L12 TiIr3 (Pm-3m, #221); PET-OMAD-S (machine-learned potential); volume per atom: 14.1 Å3/atom [lab value: volume = 14.21 Å³/atom (diffraction)]
InGa4Bi5 (I-4m2, #119); DFT (PBEsol); volume per atom: 33.0 Å3/atom
NbTi3Sb2P2 (P3m1, #156); r2SCAN meta-GGA; volume per atom: 18.2 Å3/atom
Mg2Pb3S5 (R-3m); DFT-LDA; volume per atom: 21.7 Å3/atom
Ga7NP3As3 (R3m, #160); r2SCAN meta-GGA; volume per atom: 20.0 Å3/atom
GeSnSe2 (C2/m, #12); r2SCAN meta-GGA; volume per atom: 24.8 Å3/atom
MgBeGe2As4 (I-4); PET-OMAD-S (machine-learned potential); volume per atom: 22.1 Å3/atom
Si4S7O (P1); MACE-MPA-0 (machine-learned potential); volume per atom: 22.2 Å3/atom